We ran DFT (LDA) on trigonal TiSi₂C₃ (#156) (-2.25% biaxial strain in the (0001) plane) (remark: doubtful) and found that its reciprocal of the direction-averaged inverse hole effective mass is 0.860 m_e.
When monoclinic HfTiO₄ (#7) is calculated with DFT-PBE, the heat of formation is -3.29 eV atom⁻¹. As measured, HfTiO4 (orthorhombic alpha-PbO2 type, disordered, Pbcn) has a formation enthalpy of -2034 kJ/mol (powder, 298 K, oxide-melt solution calorimetry with tabulated oxide enthalpies).
We ran HSE06@PBE on rhombohedral InGa₅N₆ (#146) (-0.8% biaxial strain in the (11-20) plane) and found that its calculated lowest direct band-gap energy E_dir is 2.393 eV.
When tetragonal RuTa₄ (#139) (at 3 GPa) is calculated with DFT-r2SCAN, the near-Fermi-level density of states (DOS, window half-width ≈ 0.2 eV) is 0.540 states/eV per atom.
When MgPb (C2/m) is calculated with EAM (force field), the volume per atom is 25.9 Å³ per atom.
When trigonal MgZnPI (#156) (at 4 GPa) is calculated with DFT-PBE, the reciprocal of the direction-averaged inverse hole effective mass is 0.554 m_e.
We ran DFT-r2SCAN on MoAlN (P4/nmm) and found that its calculated E_g is 0.00 eV.
We ran MACE-MPA-0 (machine-learned potential) on trigonal Cu₂InAlO₄ (#164) (-1% uniaxial strain along [0001]) and found that its E_strain is 1.241 meV atom⁻¹ and its uniaxial stress (tension positive) is -3.250 GPa.
We ran DFT (LDA) on Sn3SiC4 (P-43m) and found that its calculated lowest direct band-gap energy E_dir is 1.805 eV.
When monoclinic In₂GaAsSb₂ (#12) (C2 order with 50% unlike pairs) is calculated with TPSS, the near-Fermi-level density of states (DOS, window half-width ≈ 0.4 eV) is 0.499 states/eV per atom.
When anti-Th3P4-type La₄Bi₃ is calculated with DFT-r2SCAN, the near-Fermi-level density of states (DOS, window half-width ≈ 0.4 eV) is 0.983 states/eV per atom.
When trigonal Al₃InN₂As₂ (#156) (P3m1 order with 22% unlike pairs) is calculated with revPBE+D3(BJ), the calculated E_g is 0.00 eV.
We ran DFT-PBEsol on beta-BeO (+2% biaxial strain in the (001) plane) and found that its volume per atom is 7.4 Å³ per atom. Measurements on unstrained BeO (P42/mnm) find a volume of 6.97 Å³/atom (diffraction).
When cubic SnSi₇ (#215) (+0.5% uniaxial strain along [110]) is calculated with GW (G0W0 from PBE), the calculated lowest direct band-gap energy E_dir is 0.620 eV.
When SrCaGa2H2F8 (I4/mmm) (+2% biaxial strain in the (100) plane) is calculated with DFT-PBEsol, the volume per atom is 13.6 Å³ per atom.
We ran DFT (LDA) on LaYO3 (P3m1) and found that its c33 is 165.7 GPa, its c44 is 79.51 GPa, its ν_H is 0.361, its aggregate compressional wave velocity V_P is 5.651 km s⁻¹, its polycrystalline transverse sound velocity is 2.634 km s⁻¹ and its Debye temperature from elastic constants is 363.4 K.
We ran DFT (LDA) on orthorhombic LiCaAlP₂ (#47) and found that its volume per atom is 22.6 Å³ per atom.
When cubic SrCaNbTiO₆ (#216) is calculated with DFT-PBEsol, the near-Fermi-level density of states (DOS, window half-width ≈ 0.2 eV) is 0.204 states/eV per atom.
When hexagonal MnFeBi (#189) is calculated with DFT-r2SCAN, the net spin moment is 2.16 Bohr magnetons per atom.
When trigonal SnGe₅Si₂ (#156) (-1.5% uniaxial strain along [0001], other dimensions held) is calculated with DFT-PBEsol, the near-Fermi-level density of states (DOS, window half-width ≈ 0.2 eV) is 0.095 states/eV per atom.
We ran PBE+D3(BJ) on ε-GaTe (#187) and found that its mass density is 5.498 g/cm³, its average distance from each atom to its closest neighbor is 2.563 Å, its a is 4.080 Å, its c-axis length is 16.54 Å and its average Te-site bond length (3 nearest neighbors) is 2.680 Å. Measurements on GaTe (monoclinic, C2/m) find a density of 5.44 g/cm³.
When CdZnTe2 (P-4m2) is calculated with DFT-PBE, the calculated E_g is 0.96 eV.
When rutile MgF₂ (#136) (+1.5% biaxial strain in the (001) plane) is calculated with DFT-PBE, the static relative permittivity is 5.5. Measurements on unstrained MgF2 (tetragonal, P42/mnm) find a static permittivity of 5.165 (at 32.9 GHz).
We ran DFT-PBE on hcp Cd (#194) (-1% biaxial strain in the (0001) plane) and found that its perpendicular strain ε_⊥ along the (0001) normal is 0.508 %.
When monoclinic Bi₄S₃Te₃ (#8) (+1.6% biaxial strain in the (100) plane) is calculated with DFT (LDA), the reciprocal of the direction-averaged inverse hole effective mass is 0.430 m_e.
We ran DFT-PBE on HfTiNbWN4 (P2/m) and found that its volume per atom is 10.7 Å³ per atom.
We ran TPSS on tetragonal LiAlO₂ (#141) and found that its volume per atom is 7.9 Å³ per atom. As measured, LiAlO2 (P41212) has a volume of 10.52 Å³/atom (diffraction).
We ran BLYP on trigonal GeSiO₄ (#150) (at 6 GPa) and found that its reciprocal of the direction-averaged inverse hole effective mass is 2.110 m_e.
When cubic Cu (#225) is calculated with revPBE, the c44 is 73.42 GPa, the ν_H is 0.333, the aggregate compressional wave velocity V_P is 4.712 km s⁻¹, the polycrystalline transverse sound velocity is 2.356 km s⁻¹ and the Debye temperature from elastic constants is 340.7 K. Measurements on it find a C44 of 75.4 GPa (single crystal, 298 K, adiabatic), a Poisson's ratio of 0.36 (298 K), a longitudinal speed of sound of 4.7 km/s (mean value), a transverse speed of sound of 2.33 km/s (293 K, ultrasonic) and a Debye temperature of 345 K (calorimetric).
We ran DFT (LDA) on orthorhombic Fe₃Ni₃O₈ (#44) (remark: doubtful: it includes the strain energy of another functional's geometry) and found that its heat of formation is -1.35 eV atom⁻¹.
We ran DFT-r2SCAN on orthorhombic tridymite (SiO₂) (#20) (+4.5% uniaxial strain along [010]) and found that its volume per atom is 15.4 Å³ per atom. In the lab, unstrained SiO2 (C2221) shows a volume of 15.08 Å³/atom (diffraction).
When zincblende SiSn is calculated with DFT-HSE06, the calculated E_g is 1.09 eV.